Compound & Space group & Theory & Result & measured \\
\hline
zinc bis(trifluoromethanesulfonyl)imide & #14 & r²SCAN+rVV10 & highest phonon frequency 1379 cm-1; highest longitudinal phonon frequency at gamma 1379 cm-1; mean phonon frequency 534 cm-1; Debye temperature of the mean phonon frequency 1024 K; widest phonon gap 208 cm-1; zero point energy 99.3 meV/atom & - \\
Cl4H2O2Rb2Se & #36 & r2SCAN & highest phonon frequency 3804 cm-1; mean phonon frequency 435 cm-1; Debye temperature of the mean phonon frequency 834 K; widest phonon gap 2060 cm-1; zero point energy 80.9 meV/atom; isochoric specific heat at 298 K 0.539 J/(g K) & - \\
AuBr3Rb & #12 & r²SCAN+rVV10 & highest phonon frequency 243 cm-1; highest longitudinal phonon frequency at gamma 243 cm-1; mean phonon frequency 89 cm-1; Debye temperature of the mean phonon frequency 171 K; widest phonon gap 33 cm-1; zero point energy 16.6 meV/atom & - \\
Cu2(OH)3Cl & P21/m & r²SCAN+rVV10 & highest phonon frequency 3645 cm-1; highest longitudinal phonon frequency at gamma 3645 cm-1; mean phonon frequency 767 cm-1; Debye temperature of the mean phonon frequency 1471 K; widest phonon gap 2527 cm-1; zero point energy 142.7 meV/atom & - \\
Ag2O7P2Pd & #15 & r2SCAN & highest phonon frequency 1185 cm-1; highest longitudinal phonon frequency at gamma 1183 cm-1; mean phonon frequency 431 cm-1; Debye temperature of the mean phonon frequency 826 K; widest phonon gap 147 cm-1; zero point energy 80.1 meV/atom & - \\
BaAg2Hg2O4 & P4/nbm & r2SCAN & highest phonon frequency 615 cm-1; highest longitudinal phonon frequency at gamma 615 cm-1; mean phonon frequency 220 cm-1; Debye temperature of the mean phonon frequency 422 K; widest phonon gap 90 cm-1; zero point energy 40.9 meV/atom & - \\
ordered BaTe0.2Se0.8 & #71 & r²SCAN+rVV10 & highest phonon frequency 171 cm-1; highest longitudinal phonon frequency at gamma 171 cm-1; mean phonon frequency 94 cm-1; Debye temperature of the mean phonon frequency 181 K; widest phonon gap 0 cm-1; zero point energy 17.5 meV/atom & - \\
SrNiOS & P4/nmm & r2SCAN & highest phonon frequency 487 cm-1; highest longitudinal phonon frequency at gamma 429 cm-1; mean phonon frequency 215 cm-1; Debye temperature of the mean phonon frequency 412 K; widest phonon gap 0 cm-1; zero point energy 39.9 meV/atom & - \\
Gd2O7W2 & #88 & r²SCAN+U & highest phonon frequency 752 cm-1; mean phonon frequency 326 cm-1; Debye temperature of the mean phonon frequency 626 K; widest phonon gap 33 cm-1; zero point energy 60.6 meV/atom; isochoric specific heat at 298 K 0.274 J/(g K) & - \\
chalcopyrite copper gallium disulfide & - & r2SCAN & highest phonon frequency 390 cm-1; highest longitudinal phonon frequency at gamma 390 cm-1; mean phonon frequency 217 cm-1; Debye temperature of the mean phonon frequency 417 K; widest phonon gap 56 cm-1; zero point energy 40.4 meV/atom & Debye temperature = 356 K (single crystal) \\
Hf2N4Zr & #63 & r2SCAN & highest phonon frequency 736 cm-1; highest longitudinal phonon frequency at gamma 728 cm-1; mean phonon frequency 362 cm-1; Debye temperature of the mean phonon frequency 694 K; widest phonon gap 0 cm-1; zero point energy 67.3 meV/atom & - \\
Cl14FeZr6 & #64 & r²SCAN+rVV10 & highest phonon frequency 386 cm-1; highest longitudinal phonon frequency at gamma 386 cm-1; mean phonon frequency 190 cm-1; Debye temperature of the mean phonon frequency 364 K; widest phonon gap 29 cm-1; zero point energy 35.3 meV/atom & - \\
Mg5NiO6 & C2/m & r²SCAN+U & highest phonon frequency 685 cm-1; highest longitudinal phonon frequency at gamma 682 cm-1; mean phonon frequency 390 cm-1; Debye temperature of the mean phonon frequency 748 K; widest phonon gap 0 cm-1; zero point energy 72.5 meV/atom & - \\
Na2NiO2 & #36 & r²SCAN+U & highest phonon frequency 678 cm-1; highest longitudinal phonon frequency at gamma 678 cm-1; mean phonon frequency 313 cm-1; Debye temperature of the mean phonon frequency 601 K; widest phonon gap 59 cm-1; zero point energy 58.3 meV/atom & - \\
Al2SiTe & #122 & r²SCAN+rVV10 & highest phonon frequency 489 cm-1; highest longitudinal phonon frequency at gamma 489 cm-1; mean phonon frequency 234 cm-1; Debye temperature of the mean phonon frequency 449 K; widest phonon gap 11 cm-1; zero point energy 43.6 meV/atom & - \\
Cd2GeP4 & #62 & r2SCAN & highest phonon frequency 460 cm-1; highest longitudinal phonon frequency at gamma 460 cm-1; mean phonon frequency 220 cm-1; Debye temperature of the mean phonon frequency 422 K; widest phonon gap 53 cm-1; zero point energy 40.9 meV/atom & - \\
takedaite (tricalcium diborate) & - & r2SCAN & highest phonon frequency 1370 cm-1; highest longitudinal phonon frequency at gamma 1370 cm-1; mean phonon frequency 481 cm-1; Debye temperature of the mean phonon frequency 922 K; widest phonon gap 286 cm-1; zero point energy 89.4 meV/atom & - \\
Er2Ti2O7 & Fd-3m & r2SCAN & highest phonon frequency 825 cm-1; mean phonon frequency 341 cm-1; Debye temperature of the mean phonon frequency 655 K; widest phonon gap 93 cm-1; zero point energy 63.5 meV/atom; isochoric specific heat at 298 K 0.393 J/(g K) & - \\
NiO8V3 & #1 & r²SCAN+U & highest phonon frequency 1042 cm-1; highest longitudinal phonon frequency at gamma 1042 cm-1; mean phonon frequency 400 cm-1; Debye temperature of the mean phonon frequency 768 K; widest phonon gap 67 cm-1; zero point energy 74.4 meV/atom & - \\
C12H8FeN10 & #12 & r²SCAN+rVV10 & highest phonon frequency 3240 cm-1; mean phonon frequency 981 cm-1; Debye temperature of the mean phonon frequency 1882 K; widest phonon gap 815 cm-1; zero point energy 182.5 meV/atom; isochoric specific heat at 298 K 0.974 J/(g K) & - \\
Ta & Im-3m & r2SCAN & highest phonon frequency 168 cm-1; mean phonon frequency 114 cm-1; Debye temperature of the mean phonon frequency 219 K; widest phonon gap 0 cm-1; zero point energy 21.3 meV/atom; isochoric specific heat at 298 K 0.134 J/(g K) & Debye temperature = 246 K (compiled low-temperature limit) \\
Li2CdI4 & I-4 & r²SCAN+rVV10 & highest phonon frequency 322 cm-1; highest longitudinal phonon frequency at gamma 322 cm-1; mean phonon frequency 133 cm-1; Debye temperature of the mean phonon frequency 255 K; widest phonon gap 106 cm-1; zero point energy 24.8 meV/atom & - \\
HgP2 & Pna21 & r2SCAN & highest phonon frequency 464 cm-1; highest longitudinal phonon frequency at gamma 464 cm-1; mean phonon frequency 222 cm-1; Debye temperature of the mean phonon frequency 425 K; widest phonon gap 70 cm-1; zero point energy 41.2 meV/atom & - \\
lithium hexafluoromanganate(IV) & #164 & r²SCAN+U & highest phonon frequency 713 cm-1; highest longitudinal phonon frequency at gamma 707 cm-1; mean phonon frequency 337 cm-1; Debye temperature of the mean phonon frequency 646 K; widest phonon gap 22 cm-1; zero point energy 62.6 meV/atom & - \\